Calculated properties

CdNi₄Mn₇F₂₄ (Cmm2) / r2SCAN+U / largest atom-resolved magnetic moment: 4.27 μB / volume magnetization μ0M: 0.00 T / energy gain of the FM state over the most stable alternative spin configuration: -22 meV per magnetic atom
WF₃ (R3̄c) / r2SCAN+U / E_f: -2.49 eV per atom
Cs₃LiSn₄ (P2₁) / DFT-r2SCAN / E_f: -0.40 eV per atom
Sc₆ZnGa (P4/mmm) / DFT-r2SCAN / E_f: -0.24 eV per atom
Be(BF4)F (P31c) / an optimally tuned hybrid / calculated VBM–CBM gap: 15.44 eV
Na₂V₂B₂O₉ (P3̄) / DFT-r2SCAN / volume per atom: 12.3 Å³/atom
Mg₂ZnBeTe₄ (I4̄) / DFT-HSE06 / calculated VBM–CBM gap: 3.06 eV
La₂Ni₂I (I4/mmm) / DFT-r2SCAN / magnetic moment per atom: 0.00 μB per atom
CsTaSe3 (P63/mmc) / r2SCAN+rVV10 / volume per atom: 29.7 Å³/atom
LuWN3 (Pna21) / DFT-r2SCAN / magnetic moment per atom: 0.00 μB per atom
HfCo₃Be₂ (P6/mmm) / PBEsol+DMFT at 600 K with a fixed double counting / magnetic-ion share of the DMFT DOS at the gap edge where that share is smaller (0 if gapless or if a wide band sets the gap): 0.0 %
LuBiO₄ (P1̄) / DFT-r2SCAN / calculated direct band gap: 1.21 eV
Na₂Li₂Si₃O₈ (I4̄) / DFT-r2SCAN / magnetic moment per atom: 0.00 μB per atom
KCrF₃ (Fmmm) / r2SCAN+U / magnetic moment per atom: 0.00 μB per atom
Na₄MnOF₄ (Cm) / r2SCAN+U / calculated direct band gap: 1.44 eV
UPtGe (I4₁md) / DFT-r2SCAN / E_f: -0.81 eV per atom
BaMnGe3O9 (P-6c2) / r2SCAN+rVV10 / density ρ: 4.68 g/cm3 / decomposition energy (negative if stable): 43 meV per atom / cohesive energy: 5.25 eV per atom
ZrOs (Pm3̄m) / DFT-PBE / density ρ: 13.22 g/cm3 / decomposition energy (negative if stable): -168 meV per atom / cohesive energy: 7.85 eV per atom / total DOS at the Fermi energy: 0.21 per eV per atom
MgZn₃Se₄ (P4̄3m) / r2SCAN+rVV10 / density ρ: 4.77 g/cm3 / decomposition energy (negative if stable): 20 meV per atom / cohesive energy: 3.18 eV per atom
Ag3AsO4 (I-42m) / r2SCAN+rVV10 / volume per atom: 15.1 Å³/atom [lab value: Ag3AsO4 (P-43n): volume = 14.31 Å³/atom (diffraction)]
KPtAs (P63/mmc), no spin / DFT-r2SCAN / volume per atom: 26.0 Å³/atom
Cs₃PO₄ (P2₁/m) / DFT-PBE / magnetic moment per atom: 0.00 μB per atom
Pr4Mn3GeO12 (P-1), transition: Curie / r2SCAN+U linear response / mean-field Curie temperature from linear-response theory: 584 K / linear-response Curie–Weiss temperature ΘCW: 443 K / spin-wave bandwidth (linear response): 161 meV / magnon stiffness (linear response): 153 meV Å²
schafarzikite-type CoAs₂O₄ / r2SCAN+U / volume per atom: 14.2 Å³/atom